Computed values

InCu3Mg3 (R-3m, no. 166); DFT-r2SCAN; volume 17 Å³ per atom
NiCoZr2 (P21/m, no. 11), at a pressure of 12 GPa; PET-OMAD-S (machine-learned potential); volume 15 Å³ per atom
LaYMn2Co2P4 (C222); MACE-MPA-0 (machine-learned potential); volume 15 Å³ per atom
ReCaF6 (R-3, no. 148); DFT-HSE06; volume 18 Å³ per atom
BaHgO2 (P63/mmc); r²SCAN+D3(BJ)-ATM; volume 24 Å³ per atom [lab value: BaHgO2 (P6322): volume = 20.59 Å³/atom (diffraction)]
ordered Sn0.4375Ge0.5625 (P3m1, no. 156); PET-OMAD-S (machine-learned potential); volume 28 Å³ per atom
Ga2Lu2P2SbAs (P2, no. 3); PET-OMAD-S (machine-learned potential); volume 22 Å³ per atom
Zn2Sr3O5 (Immm, no. 71); DFT-PBEsol; volume 14 Å³ per atom
MgWN2 (P63mc); PET-OMat-S (machine-learned potential); volume 11 Å³ per atom
AuRb4I3 (Cmmm, no. 65), at a pressure of 4 GPa; r²SCAN+D4; volume 39 Å³ per atom
Sr2ScAgF8 (I4/mmm); DFT-PBEsol; volume 14 Å³ per atom
MgHfN2 (P3m1); DFT (LDA); volume 12 Å³ per atom
CuNb2S5O (P1), +1.5% uniaxial strain along [010]; DFT-PBEsol; volume 21 Å³ per atom
Ag2Cu2Ca (I4/mmm, no. 139); optB88-vdW; volume 19 Å³ per atom
Ga4InAs2Sb3 (R3m, no. 160), ε_[0001] = +1.5%, uniaxial; DFT-HSE06; volume 28 Å³ per atom
BiIn2Pt4Ti4Sb (I-4, no. 82), ε_[110] = +1.5%, uniaxial; DFT-r2SCAN; volume 20 Å³ per atom
RuIr (I41/amd, no. 141); PET-OMat-S (machine-learned potential); volume 14 Å³ per atom
Zr2SSe2Te (P3m1, no. 156); HSE06+D3(BJ); volume 24 Å³ per atom
ordered Zr1.5Ti0.5N (Amm2, no. 38); DFT-HSE06; volume 15 Å³ per atom
Tl2ZrCl4Br2 (C2/m); DFT-PBEsol; volume 29 Å³ per atom
Mo2W2Ge3Si5 (P4mm, no. 99); optB88-vdW; volume 15 Å³ per atom
V3TiCN3 (Pm-3m, no. 221); HSEsol; volume 9 Å³ per atom
white phosphorus (P-1, no. 2), at a pressure of 1.5 GPa; r²SCAN+D3(BJ)-ATM; volume 23 Å³ per atom [lab value: P (P-1) at ambient pressure: volume = 26.47 Å³/atom (158 K, diffraction)]
Zr4In3 (P6/mmm); optB88-vdW; volume 22 Å³ per atom
Mg6AuZn (I4/mmm); DFT-PBEsol; volume 20 Å³ per atom
Bi2In4SbSe (I-42m, no. 121); DFT-r2SCAN; volume 37 Å³ per atom
MgZnTe2 (P-4m2), 1 + 1 superlattice; DFT (LDA); volume 29 Å³ per atom
Mg3Al3Sb3SO2 (Cm); DFT-r2SCAN; volume 22 Å³ per atom
calcium telluride (P63/mmc, no. 194), at a pressure of 1.5 GPa; DFT-r2SCAN; volume 32 Å³ per atom [lab value: CaTe (Fm-3m) at ambient pressure: volume = 31.93 Å³/atom (diffraction)]
chromium disilicide (I4/mmm, no. 139); DFT-PBEsol; volume 12 Å³ per atom [lab value: CrSi2 (P6422): volume = 12.02 Å³/atom (diffraction)]
Ba3SrGa4Si4 (P-6m2); PET-MAD-S 1.6 (machine-learned potential); volume 26 Å³ per atom
CaCsP (P4/nmm, no. 129), at a pressure of 8 GPa; DFT (LDA); volume 26 Å³ per atom